DFT results

crystal	space group	method	remark	result	lab value
(110)-oriented B2 SrCd surface	-	DFT (r2SCAN)	-	NH3 adsorption energy ΔE_ads in the molecular state from r2SCAN -0.69 eV	-
La2NiSnO6	P21/c	DFT (r2SCAN)	-	magnetic moment per atom 0.0 Bohr magnetons per atom	-
Mg3BN3	No. 123	DFT (r2SCAN)	-	ΔE_f -1.0 eV per atom	-
HgBeS2	No. 122	r²SCAN, quasi-harmonic to first order	-	direction-averaged linear expansion coefficient α_L(300 K) computed with the r2SCAN functional 8.1 10⁻⁶/K; average linear thermal expansion coefficient from 300 to 1000 K calculated with r2SCAN 9.5 10⁻⁶/K; r2SCAN Grüneisen parameter γ at 300 K 0.98; thermal pressure coefficient αK_T at 300 K calculated with r²SCAN 1.79 MPa/K	-
AsTeSe4	No. 12	optB86b-vdW	-	E_exf per unit area 26.7 meV/Å²	-
La24GaTi7O48	No. 8	hybrid DFT (HSE06)	-	theoretical bandgap energy 1.2 eV	-
rhombohedral LaWN3	-	QSGW with the vertex	-	QP energy gap at the vertex-corrected QSGW level 2.01 eV; minimum direct band gap from QSGW with vertex corrections 2.20 eV	band gap 1.2 eV (powder), smallest direct gap 2.2 eV (powder)
Bi4SbS7	No. 8	r²SCAN+rVV10	-	ΔE_f -0.3 eV per atom	-
Na2Cu2ThTe4	C2/m	hybrid DFT (HSE06)	-	theoretical minimum direct band gap 0.85 eV	-
MgO	Fm-3m	r²SCAN (on a learned potential's structures, which DFT didn't relax again where its forces were small, with any size correction from that potential's own relaxations)	here with no correction for the supercell's size	interstitial Cu migration barrier along the lowest-energy path 0.366 eV	-
double perovskite Ba2CaTeO6	-	r²SCAN+rVV10	-	density 6.08 g cm⁻³; E_hull (compound itself excluded from the hull) -99 meV/atom; atomization energy per atom 5.34 eV per atom	density 6.04 g/cm³ (perovskite-type, X-ray density)
LaAl5	No. 191	r²SCAN+rVV10	-	modulus of rigidity (G) 38 GPa; Young's modulus (Y) 98 GPa	-